## Li4Sc2Al2Se3S5 (space group P1, triclinic)
PET-MAD-S 1.6+D3(BJ) (machine-learned potential) results
volume: 22.2 Å³/atom

## Zr4FeN2 (space group Cmcm, orthorhombic), no spin
DFT (PBEsol) results
volume: 14.6 Å³/atom

## Ge3Si3C2 (space group Pm), +1.5% biaxial strain in the (001) plane
DFT (PBEsol) results
volume: 16.3 Å³/atom

## perovskite YRuO3
SevenNet-0 (machine-learned potential) results
volume: 11.8 Å³/atom

## B4N3As (space group Amm2, orthorhombic)
DFT (PBEsol) results
volume: 7.7 Å³/atom

## Pb3SeTe2 (space group I4/mmm, tetragonal)
DFT (PBEsol) results
volume: 31.8 Å³/atom

## VRuCo2 (space group P4/mmm)
TM results
volume: 11.6 Å³/atom

## CoN (space group F-43m)
DFT (PBEsol) results
volume: 9.2 Å³/atom

## AsSe (space group P21/c, monoclinic)
rev-vdW-DF2 results
volume: 26.0 Å³/atom
expt.: volume = 26.65 Å³/atom (diffraction)

## La2Sn2O7 (space group Fd-3m), -3% uniaxial strain along [110]
HSE06 hybrid DFT results
volume: 13.7 Å³/atom

## TaNb5C6 (space group R32, rhombohedral)
PET-OMat-S (machine-learned potential) results
volume: 13.4 Å³/atom

## La6TaO12 (space group R-3, rhombohedral)
SevenNet-l3i5 (machine-learned potential) results
volume: 16.3 Å³/atom

## scheelite-type CaMoO4, at 4 GPa
PET-OMat-S (machine-learned potential) results
volume: 12.8 Å³/atom
expt.: CaMoO4 (I41/a) at ambient pressure: volume = 12.98 Å³/atom (diffraction)

## Kr (space group P63/mmc, hexagonal)
HSE06+D3 results
volume: 55.6 Å³/atom

## KTlO (space group C2/m, monoclinic), +1.6% uniaxial strain along [100]
r2SCAN meta-GGA results
volume: 23.7 Å³/atom
expt.: unstrained KTlO (C2/m): volume = 23.41 Å³/atom (diffraction)

## K2NiBr4 (space group I4/mmm, tetragonal)
AM05 results
remark: doubtful
volume: 29.7 Å³/atom